At the rVV10 level, rhombohedral GeTe shows a volume per atom of 29.4 Å3/atom. In the lab, GeTe (Fm-3m) shows a volume of 27.27 Å³/atom (diffraction).
According to DFT (LDA), hcp Li in P63/mmc has a volume per atom of 19.1 Å3/atom. Experiment gives Li (P63/mmc) a volume of 21.34 Å³/atom (78 K, diffraction).
At the DFT (r2SCAN) level, famatinite (Cu3SbS4) shows a volume per atom of 19.4 Å3/atom. When it is measured, the volume is 19.49 Å³/atom (diffraction).
According to SCAN+rVV10, CSi3 in P-6m2, No. 187 (+0.75% biaxial strain in the (0001) plane) has a volume per atom of 14.9 Å3/atom.